DFT-r2SCAN gives rubidium iron arsenide (RbFeAs) (space group P4/nmm) an atomic volume of 33.0 A^3/atom. r²SCAN+U gives rubidium manganese chloride (Rb$_{2}$MnCl$_{5}$) (space group Cmcm) a ΔH$_{f}$ of -1.81 eV per atom. DFT-r2SCAN gives strontium manganese ruthenium phosphide (SrMnRuP$_{2}$) (space group P4/mmm) a highest magnetic moment on any atom of 3.66 μ_B, a magnetization of 0.00 T, a magnitude of the spin polarization at the Fermi level of 0.0 % and a magnetic energy difference ΔE = E$_{other}$ − E$_{FM}$ (lowest-energy other order) of -454 meV per magnetic atom. r²SCAN+D4 predicts that MoOF$_{3}$ (space group I4mm) has a crystallographic density D$_{x}$ of 4.39 g/cc and an energy relative to competing phases of 105 meV/atom. DFT-HSE06 predicts that cesium indium aluminum hydride (Cs$_{2}$InAlH$_{6}$) (space group Cmcm) has a calculated smallest direct band-gap energy E$_{g}$,dir of 1.38 eV. DFT-r2SCAN predicts that cesium iridium oxide (Cs$_{4}$IrO$_{4}$) (space group C2/m) has a ΔH$_{f}$ of -1.34 eV per atom. DFT-HSE06 gives MgSnN2 (space group P41212) a calculated smallest direct band-gap energy E$_{g}$,dir of 2.32 eV. In the lab, MgSnN2 (alloy, Fm-3m) shows a band gap of 2.3 eV. DFT-HSE06 predicts that Li2Ti6O13 (space group C2/m) has a calculated smallest direct band-gap energy E$_{g}$,dir of 4.63 eV. When it is measured, the band gap is 3.52 eV (powder). DFT-r2SCAN predicts that intermetallic CaLaAu$_{2}$Pb$_{2}$ (space group P-4m2) has a crystallographic density D$_{x}$ of 9.60 g/cc, an energy relative to competing phases of 20 meV/atom, a cohesion energy of 3.83 eV per atom and a density of states at the Fermi level of 0.50 per eV per atom. DFT-r2SCAN gives thallium chromium molybdenum chloride (Tl$_{3}$CrMoCl$_{9}$) (space group R3m) a magnetic moment per atom of 0.00 μB per atom. DFT-HSE06 gives potassium tin arsenide (KSnAs) (space group P6$_{3}$mc) a calculated bandgap energy of 0.80 eV. Experiment gives it a band gap of 0.65 eV (powder, diffuse reflectance). r²SCAN+rVV10 predicts that BaReO$_{3}$Cl$_{3}$ (space group Pmn2$_{1}$) has an atomic volume of 21.7 A^3/atom. DFT-r2SCAN gives tantalum cobalt germanide (TaCoGe) (space group Pnma) a crystallographic density D$_{x}$ of 12.56 g/cc, an energy relative to competing phases of 111 meV/atom, a cohesion energy of 5.88 eV per atom and a density of states at the Fermi level of 0.22 per eV per atom. DFT-PBE gives intermetallic NdHg$_{3}$ (space group Pm-3m) (remark: 4f levels left out) a calculated bandgap energy of 0.00 eV. DD-r²SCANH gives KLiP$_{2}$S$_{6}$ (space group P1) an excess of the smallest direct bandgap over the fundamental bandgap at the DD-r2SCANH level of 0.10 eV. r²SCAN+rVV10 gives VO(OH)2 (space group C2/c) a rigidity modulus of 48 GPa and an E of 119 GPa. DFT-r2SCAN gives SrCuIO$_{6}$ (space group P2/m) a ΔH$_{f}$ of -1.07 eV per atom. DFT-r2SCAN gives intermetallic AuCd$_{4}$ (space group P-3m1) a magnetic moment per atom of 0.00 μB per atom. DFT-r2SCAN predicts that intermetallic Ho$_{5}$Ni$_{3}$Be (space group C2/m) has a crystallographic density D$_{x}$ of 8.93 g/cc, an energy relative to competing phases of 32 meV/atom and a density of states at the Fermi level of 0.74 per eV per atom. DFT-r2SCAN gives barium chromium fluoride (BaCr$_{2}$F$_{7}$) (space group Cc) a calculated smallest direct band-gap energy E$_{g}$,dir of 0.80 eV. DFT-r2SCAN predicts that manganese cobalt boride (MnCo$_{2}$B$_{3}$) (space group Cmcm) has a ΔH$_{f}$ of -0.29 eV per atom. r²SCAN+rVV10 predicts that barium chromium phosphide (Ba$_{2}$CrP$_{2}$) (space group Ibam) has a highest magnetic moment on any atom of 3.14 μ_B, a magnetization of 0.00 T, a magnitude of the spin polarization at the Fermi level of 0.0 % and a magnetic energy difference ΔE = E$_{other}$ − E$_{FM}$ (lowest-energy other order) of -43.9 meV per magnetic atom. DFT-r2SCAN predicts that L21 YAg$_{2}$In has a rigidity modulus of 27 GPa and an E of 73 GPa. DD-r²SCANH with spin-orbit coupling gives Pb2InSbO6 (space group R3) an excess of the smallest direct bandgap over the fundamental bandgap at the DD-r2SCANH level of 0.89 eV. r²SCAN+rVV10 predicts that sodium vanadium fluoride (NaVF$_{3}$) (space group Fddd) has a magnetic moment per atom of 0.00 μB per atom. evGW0 gives SnCaN2 (space group Pna2_1) a calculated bandgap energy of 2.74 eV. As measured, SnCaN2 (R-3m) has a band gap of 2.3 eV (UV-vis diffuse reflectance). DFT-r2SCAN predicts that gallium tantalum oxide (GaTaO$_{4}$) (space group I4$_{1}$/a) has a crystallographic density D$_{x}$ of 8.74 g/cc, an energy relative to competing phases of 30 meV/atom and a cohesion energy of 6.35 eV per atom. DFT-HSE06 predicts that HgIF (space group P-6m2) has an atomic volume of 27.7 A^3/atom. DFT-r2SCAN gives cesium fluoride (CsF) (space group F-43m) a crystallographic density D$_{x}$ of 3.55 g/cc, an energy relative to competing phases of 96 meV/atom and a cohesion energy of 3.54 eV per atom. Measurements on CsF (Fm-3m) find a density of 4.64 g/cm³ (single crystal) and a cohesive energy of 3.567 eV per atom. DFT-r2SCAN predicts that intermetallic Pd$_{2}$Pt$_{4}$Cu$_{3}$Zn$_{3}$ (space group P4/mmm) (NSP calculation) has a rigidity modulus of 40 GPa and an E of 113 GPa. DFT-r2SCAN gives NaMnO2 (space group Pmmn) a magnetic moment per atom of 0.00 μB per atom. DFT-r2SCAN predicts that potassium copper oxide (K$_{4}$CuO$_{4}$) (space group C2/m) has a crystallographic density D$_{x}$ of 2.96 g/cc and a cohesion energy of 3.24 eV per atom.